Simulation summary

## CuAl3O6 (No. 14)
r2SCAN results
maximum local moment m_max: 0.90 μB
volume magnetization μ_0M: 0.00 T
energy of the lowest non-ferromagnetic order relative to the ferromagnetic state: -105 meV per magnetic atom

## La2NiInO6 (Pc)
r2SCAN+U results
remark: the magnetic order is undecided
maximum local moment m_max: 1.44 μB
volume magnetization μ_0M: 0.09 T
magnitude of the spin polarization at the Fermi level: 100 %
energy of the lowest non-ferromagnetic order relative to the ferromagnetic state: 0.0 meV per magnetic atom

## Zr3TiN5 (No. 8)
r2SCAN results
atomic volume: 12.5 Å^3/atom

## NaLa2RuO6 (P21/c)
r2SCAN results
magnetization M: 0.00 μ_B/atom

## NaHg4SbTe3 (P-43m)
r2SCAN results
modulus of rigidity (G): 16 GPa
Young modulus: 41 GPa

## CsV2CTe2 (No. 123)
r2SCAN results
density ρ: 5.59 g cm⁻³
energy above the lowest-energy combination of other phases: 215 meV per atom
cohesive energy per atom: 4.28 eV/atom
electronic DOS g(E_F): 0.08 per eV per atom

## LaVF7 (No. 14)
r2SCAN+U+rVV10 results
atomic volume: 13.7 Å^3/atom

## VCrAl(10-14) (No. 164)
r2SCAN results
surface energy per unit area: 2.34 J m⁻²

## Heusler Pd2TiSn(211)
PBEsol results
work function Φ: 4.35 eV

## CaCuO2 (Cmmm)
HSE06 results
maximum local moment m_max: 0.66 μB
volume magnetization μ_0M: 0.00 T
energy of the lowest non-ferromagnetic order relative to the ferromagnetic state: -89 meV per magnetic atom
experiment: CaCuO2 (P4/mmm): ordered moment = 0.51 μB (for Cu)

## ZrSnW2N6 (P-3)
r2SCAN+rVV10 results
E_form: -0.60 eV/atom

## Fe4Co9Al3 (No. 221)
OFR2 results
maximum local moment m_max: 2.86 μB
volume magnetization μ_0M: 1.53 T
magnitude of the spin polarization at the Fermi level: 10 %
energy of the lowest non-ferromagnetic order relative to the ferromagnetic state: 105 meV per magnetic atom

## CsTiTe2(11-20) (No. 166)
r2SCAN results
surface energy per unit area: 0.20 J m⁻²

## Mn3SiO8 (No. 164)
r2SCAN results
E_form: -2.09 eV/atom

## Ti2ON2 (No. 12)
r2SCANh results
E_form: -2.15 eV/atom

## KBiO2 (No. 43)
optB86b-vdW results
atomic volume: 18.5 Å^3/atom
experiment: KBiO2 (C2/c): volume = 18.92 Å³/atom (diffraction)